DFT results

According to AM05, rhombohedral Ag3Co3Al (R3m, No. 160) (no spin) (remark: doubtful: it includes the strain energy of another functional's geometry) has a total energy with respect to the ferromagnetically initialised solution of 95.77 meV per Co atom.

According to DFT-r2SCAN, tetragonal Mg3NbIr4 (I4_1/amd, No. 141) has a formation energy per atom of -0.56 eV atom⁻¹.

Measurements on unstrained V5S4 (I4/m) find a volume of 14.47 Å³/atom (diffraction). According to DFT-r2SCAN, tetragonal V5S4 (I4/m, No. 87) (+2.4% biaxial strain in the (100) plane) has an atomic volume of 14.4 Å3/atom.

According to DFT-PBEsol, monoclinic Cu4Cd2Ge2SeSTe6 (Cm, No. 8) has an atomic volume of 26.0 Å3/atom.

At the DFT-r2SCAN level, triclinic Rb2Sb2TeSe3 (P1, No. 1) shows a K0 of 12 GPa.

At the DFT-HSE06 level, tetragonal Ba2MoO5 (I4mm, No. 107) shows a theoretical lowest direct bandgap of 4.812 eV.

According to optB86b-vdW, hexagonal Ti4PbC2Se (P-6m2, No. 187) (remark: doubtful: it includes the strain energy of another functional's geometry) has a formation energy per atom of -0.92 eV atom⁻¹.

According to HSE06+D3, orthorhombic ScHOSe (Cmc2_1, No. 36) has a density ρ of 3.419 g/cm3, a mean nearest-neighbour (NN) spacing of 1.767 Å, an a of 3.621 Å, a b-axis lattice constant of 19.15 Å, a lattice parameter c of 3.949 Å and a ⟨dNN⟩ (O site, 4-fold coordination) of 2.123 Å.

At the HSE06+D3(BJ) level, NbSiSe (P4/nmm) (+0.8% biaxial strain in the (001) plane) shows a density of electronic states g(E) within roughly 0.2 eV on either side of the Fermi level of 0.288 states/eV per atom.

According to DFT-HSE06, monoclinic TaPt5 (C2/m, No. 12) has a formation energy per atom of -0.66 eV atom⁻¹.

In the lab, UPTe (I4/mmm) shows an ordered moment of 1.44 μB (for U, 4.2 K, neutron powder diffraction). According to DFT-PBEsol, tetragonal UPTe (I4/mmm, No. 139) has a density of electronic states g(E) within roughly 0.2 eV on either side of the Fermi level of 2.005 states/eV per atom, a DOS spin polarization near EF of 72.35 % and a maximum atom-resolved spin moment of 1.322 μB.

According to MACE-MPA-0 (machine-learned potential), orthorhombic Ta2Co2AlAs (Ama2, No. 40) has an atomic volume of 15.7 Å3/atom.